DFT-PBE run on NiHg (space group Pm-3m) finished: volume = 15.8 Å³ per atom; vs observed: NiHg (P4/mmm): volume = 13.99 Å³/atom (diffraction)
DFT-PBE run on WGeSiO6 (space group P2), -1.5% uniaxial strain along [001] finished: energy relative to the unstrained cell = 0.531 meV/atom, uniaxial stress, positive in tension = -0.530 GPa
WC run on PbZnSSe (space group R3m) finished: hole mass (harmonic mean over directions) = 0.623 m_e
DFT-PBEsol run on gallium(II) sulfide (GaS), ultrathin sheet finished: ionization energy = 6.24 eV
DFT-PBEsol run on Ti3CoSi8 (space group Pm-3m) finished: bulk modulus = 107 GPa
PW91 run on α-quartz silica (space group P3_221), +1.6% (0001) biaxial strain, out-of-plane dimension fixed (remark: doubtful: it includes the strain energy of another functional's geometry) finished: energy relative to the unstrained cell = -7.385 meV/atom
DFT-PBEsol run on ZrReS2Se2 (space group P-6m2), lattice parameters set to WReS2Se2 values finished: calculated band gap = 0.00 eV
DFT (r2SCAN) run on LaMn4Al8 (space group I4/mmm) finished: density of states within about 0.4 eV of the Fermi level = 0.497 states/eV per atom, spin polarisation near the Fermi level = -38.66 %, largest spin moment on one atom = 2.862 μB